DFT results

AlIn4P3As2 (Cm); MACE-MPA-0 (machine-learned potential); lowest optical-branch frequency at the BZ center (negative for an imaginary mode) 51.60 cm-1
Pd5Ti3(110) surface (P4/mmm), 7.0 Å thick film; PBE; surface energy per unit area 1.48 J/m²
Al2NP (P3m1); LDA; unit-cell edge length a 3.447 Å; unit-cell edge length c 17.14 Å
TiP-type zirconium monoarsenide; PBEsol; D(E) averaged from about 0.4 eV below to about 0.4 eV above E_F 0.333 states/eV per atom
HfSn3O8 (Cmmm), neutral H interstitial, 24-atom cell, from the pure elements; PET-MAD-S 1.6 (machine-learned potential); formation enthalpy 0.41 eV
InGaN2 (P3m1), Si substituting for Ga (site 2 of 3), 1 in 9; PBE; unit-cell edge length a 3.384 Å; unit-cell edge length c 16.71 Å; average nearest-neighbor distance at the 4-coordinate dopant site 1.826 Å; relative variation of the volume per atom -0.625 %
rubidium graphite(10-10) surface (P6/mmm), 4.3 Å thick film; PET-OMat-S (machine-learned potential); surface energy per unit area 2.01 J/m²
VGe3 (Pm-3n); PBE; unit-cell edge length a 5.098 Å
elemental silver(111) surface, 7.2 Å thick film; SCC-DFTB (tight binding); surface energy per unit area 1.11 J/m² [experiment: Ag (Fm-3m): mean surface energy 1.13 J/m² (solid-vapor)]
Hf4ZrTi2IrSi8 (Pm); optB88-vdW (remark: doubtful: it includes the strain energy of another functional's geometry); ΔE_f -0.64 eV atom⁻¹
orthorhombic palladium disulfide, ultrathin sheet, 2-layer; rev-vdW-DF2; VBM depth below vacuum 5.37 eV
delafossite PdCoO2 (R-3m), (11-20) surface, 7.2 Å film; LDA; D(E) averaged from about 0.2 eV below to about 0.2 eV above E_F 0.638 states/eV per atom
CoNiB2 (Pmn21), (100) surface, 7.4 Å film; LDA; calculated energy gap 0.00 eV
orthorhombic NiGe (Pnma); PBEsol; D(E) averaged from about 0.4 eV below to about 0.4 eV above E_F 0.336 states/eV per atom
rocksalt lanthanum monoselenide(110) surface (Fm-3m), 8.5 Å thick film; PBE (remark: doubtful: it includes the strain energy of another functional's geometry); surface energy per unit area 0.82 J/m²
B2 MgTl (Pm-3m), Sn substituting for Tl, 25% Sn; PBE+D3; D(E) averaged from about 0.4 eV below to about 0.4 eV above E_F 0.427 states/eV per atom
2H-tungsten diselenide, -0.5% biaxial strain in the (0001) plane; GFN1-xTB (tight binding); calculated largest eigenvalue gap in the neighborhood of the Fermi level 1.347 eV; calculated E_LUMO − E_HOMO 1.347 eV [experiment: unstrained WSe2 (2H, P63/mmc): band gap 1.3 eV (time-resolved ARPES)]
rhodium dioxide (P4_2/mnm); PBE; cell volume per atom 10.6 Å³/atom
InS (Pnnm), (010) surface, 21.4 Å film; HSE06; workfunction 4.61 eV
GaTlCo4Mn2 (R-3m), point defect Fe_{Mn}, 1-in-8 replacement; r2SCAN (remark: doubtful); D(E) averaged from about 0.4 eV below to about 0.4 eV above E_F 0.756 states/eV per atom; DOS spin polarization near E_F -36.65 %
GeSnSSe (R3m), (11-20) surface, 4.0 Å film; PBEsol; calculated direct gap E_g,dir 1.462 eV
titanium(IV) sulfide, neutral point defect Vac_{S} in a sheet, calculated in a cell of 48 atoms; r2SCAN (remark: doubtful: the moment doesn't fit the electron count, so bands are partly filled on this k-mesh); total spin magnetic moment of the cell 1 μB; largest atomic spin magnetic moment 0.072 μB
SrRbCl3 (P4/mbm); PET-MAD-S 1.6 (machine-learned potential); cell volume per atom 34.1 Å³/atom
MoW3Te8 (Pmm2), neutral point defect Mo_{W} (site 2 of 3), calculated in a cell of 24 atoms; rev-vdW-DF2; mean outward NN displacement Δr around the defect -0.004 Å; largest atomic shift in the host crystal 0.006 Å